Calculated properties

Measurements on Ti (P63/mmc) find a plasma energy of 2.52 eV (Drude fit by eye to infrared optical constants). When face-centered cubic titanium is calculated with LDA, the density of states within about 0.2 eV of the Fermi energy is 1.592 states/eV per atom, the ⟨v_F⟩ is 3.762 10⁵ m/s, the Drude plasma energy ħω_p averaged over directions is 6.359 eV and the mean ρ_0 × λ over crystal directions is 4.969 10⁻¹⁶ Ω m².
We ran PBEsol on NiAs-type IrSn (space group P63/mmc) and found that its density of states within about 0.2 eV of the Fermi energy is 0.383 states/eV per atom, its ⟨v_F⟩ is 8.043 10⁵ m/s, its Drude plasma energy ħω_p averaged over directions is 6.282 eV, its Drude plasma frequency for light polarized in the basal plane is 6.798 eV, its ω_p ∥ c is 5.093 eV and its mean ρ_0 × λ over crystal directions is 11.19 10⁻¹⁶ Ω m².
We ran r²SCAN on CuMo (space group P4/mmm) (on the lattice of AuCu) and found that its density of states within about 0.2 eV of the Fermi energy is 0.630 states/eV per atom, its ⟨v_F⟩ is 5.585 10⁵ m/s, its Drude plasma energy ħω_p averaged over directions is 6.304 eV, its Drude plasma frequency for light polarized in the basal plane is 6.946 eV, its ω_p ∥ c is 4.765 eV and its mean ρ_0 × λ over crystal directions is 7.576 10⁻¹⁶ Ω m².
We ran PBEsol on LaTe (space group Fm-3m) (on the lattice of InTe) and found that its density of states within about 0.2 eV of the Fermi energy is 0.592 states/eV per atom and its ⟨v_F⟩ is 7.355 10⁵ m/s.